* Ta<sub>2</sub>Te<sub>8</sub>ICl (C2): r2SCAN0 calculated smallest direct gap 1.359 eV
* ScTlF<sub>6</sub> (R-3): hybrid DFT (HSE06) (remark: doubtful: it includes the strain energy of another functional's geometry) energy of formation -3.02 eV/atom
* SiC (silicon carbide) (P3m1), uniaxial strain ε = +2% along [1-100]: hybrid DFT (HSE06) calculated smallest direct gap 3.810 eV, median energy of the optical transitions 8.785 eV, energy relative to the unstrained cell 6.230 meV/atom, uniaxial stress, positive in tension 9.772 GPa; vs measured: unstrained SiC (cubic, F-43m): smallest direct gap = 6.0 eV (300 K)
* B2NP (Pmn21): PET-OMAD-S (machine-learned potential) energy of formation -0.43 eV/atom
* Sr<sub>2</sub>MgO<sub>2</sub>I<sub>2</sub> (C2/m), under biaxial strain of +2% in the (001) plane, other dimensions fixed: PET-OMat-S (machine-learned potential) energy relative to the unstrained cell 6.165 meV/atom, mean in-plane stress, positive in tension 1.872 GPa
* Ca<sub>3</sub>ZrTi<sub>2</sub>O<sub>9</sub> (P-3m1): AM05 (remark: doubtful: it includes the strain energy of another functional's geometry) energy of formation -3.18 eV/atom
* Sr3As2 (P-3m1): DFT-PBEsol volume 31.7 Å³/atom
* Zn<sub>5</sub>Ir<sub>6</sub>Al (Immm): PET-OMat-S (machine-learned potential) volume 13.9 Å³/atom
* MoRh<sub>6</sub>Sn (P4/mmm), biaxial ε<sub>∥</sub> = -1%, (001) plane: DFT (r2SCAN) volume 14.5 Å³/atom
* Cd<sub>3</sub>Be<sub>2</sub>S<sub>3</sub>Te<sub>2</sub> (I-4m2): DFT (r2SCAN) elastic constant C33 91.51 GPa, elastic constant C44 28.18 GPa, Poisson's ratio (Hill average) 0.326, longitudinal speed of sound in a polycrystal 4.343 km/s, transverse speed of sound in a polycrystal 2.207 km/s, elastic Debye temperature 254.8 K
* Ti<sub>4</sub>FeZn (P4/mmm): DFT-PBEsol volume 14.7 Å³/atom
* AlB<sub>4</sub>N<sub>5</sub> (I-4), +3% uniaxial deformation along [001], cell otherwise fixed: HSE06+BSE refractive index at 589 nm with excitons 2.183
* MgZn<sub>5</sub>S<sub>4</sub>Se<sub>2</sub> (P3m1), external pressure of 2 GPa: AK13 calculated smallest direct gap 3.167 eV
* W<sub>4</sub>Ag (I4/m): EAM (force field) shear modulus (Hill average) 120.5 GPa, Young's modulus (Hill average) 312.1 GPa, elastic constant C11 403.8 GPa, elastic constant C12 160.0 GPa, elastic constant C13 185.7 GPa, elastic constant C33 418.9 GPa
* Ni<sub>2</sub>AgIn<sub>4</sub> (R-3m): DFT-PBEsol lowest optical phonon at the zone centre (negative if imaginary) 72.16 cm⁻¹
* In<sub>3</sub>Ga<sub>4</sub>AlP<sub>8</sub> (Pm): DFT (r2SCAN) lattice constant a 7.967 Å, lattice constant b 3.971 Å, lattice constant c 11.25 Å, density 4.189 g/cm³, mean distance to the nearest neighbour 2.393 Å, β of the conventional cell 90.09 °
* SiO<sub>2</sub> (silica) (I4<sub>1</sub>/amd), +1% uniaxial deformation along [100], cell otherwise fixed: DD-RSH-CAM calculated smallest direct gap 11.80 eV; vs measured: unstrained SiO2 (P42/mnm): optical gap = 8.75 eV (single crystal, 290 K, optical absorption threshold)
* AgGaOS (P2<sub>1</sub>/c): DFT (LDA) energy of formation -1.03 eV/atom
* Sb<sub>3</sub>AsSeS<sub>2</sub> (Cm), constrained to the Tl<sub>3</sub>AsSeS<sub>2</sub> lattice: DFT (r2SCAN) density of states within about 0.2 eV of the Fermi level 0.163 states/eV per atom
* RhTeBr (R3m): RPA@r2SCAN (remark: doubtful: it includes the strain energy of another functional's geometry) energy of formation -0.53 eV/atom
* C14H14Cl2ZnN2O (P-1): rVV10 volume 10.6 Å³/atom; vs measured: volume = 11.29 Å³/atom (293 K, diffraction)
* V<sub>3</sub>PtN (Pm-3m): BEEF-vdW density of states within about 0.2 eV of the Fermi level 0.980 states/eV per atom, shear modulus (Hill average) 120.4 GPa, Young's modulus (Hill average) 309.8 GPa, elastic constant C11 423.1 GPa, elastic constant C12 151.7 GPa, elastic constant C44 111.2 GPa
* ordered In<sub>0.5</sub>Al<sub>0.5</sub>P (P-4m2): DFT (r2SCAN) hole mass (harmonic mean over directions) 0.283 m_e
* CuSe (copper(II) selenide) (C2/m): DFT (LDA) (remark: doubtful: it relaxed to a cell whose proportions differ from the given one's by over 8%) energy of formation -0.08 eV/atom; vs measured: CuSe (P63/mmc): formation enthalpy = -39.6 kJ/mol (at 298 K, by calorimetry)
* CdAl<sub>2</sub>Te<sub>4</sub> (P-42m): DFT (r2SCAN) energy of formation -0.57 eV/atom
* Hf<sub>3</sub>NiO (Cmcm): hybrid DFT (HSE06) energy of formation -1.29 eV/atom
* ordered InP<sub>0.2</sub>As<sub>0.8</sub> (I4/mmm): DFT-PBEsol volume 22.1 Å³/atom
* MnIrCoSn (F-43m): DFT (r2SCAN) volume 14.6 Å³/atom
* C<sub>4</sub>H<sub>4</sub>BI<sub>3</sub>N<sub>2</sub> (P-1): HSEsol+SOC calculated band gap 2.36 eV
* ordered Ge<sub>1.5</sub>Si<sub>0.5</sub>C (Imm2): DFT (r2SCAN) density of states within about 0.2 eV of the Fermi level 0.217 states/eV per atom
* C<sub>2</sub>I<sub>4</sub>O<sub>2</sub>Pt<sub>2</sub> (C2/c): r2SCAN+D3(BJ) lattice constant a 10.67 Å, lattice constant b 8.966 Å, lattice constant c 13.02 Å, density 5.481 g/cm³, mean distance to the nearest neighbour 1.879 Å, β of the conventional cell 111.9 °
* magnesium aluminate spinel (Fd-3m), +1.5% uniaxial deformation along [111], cell otherwise fixed: rigid-ion Morse (force field) energy relative to the unstrained cell 2.415 meV/atom, uniaxial stress, positive in tension 5.452 GPa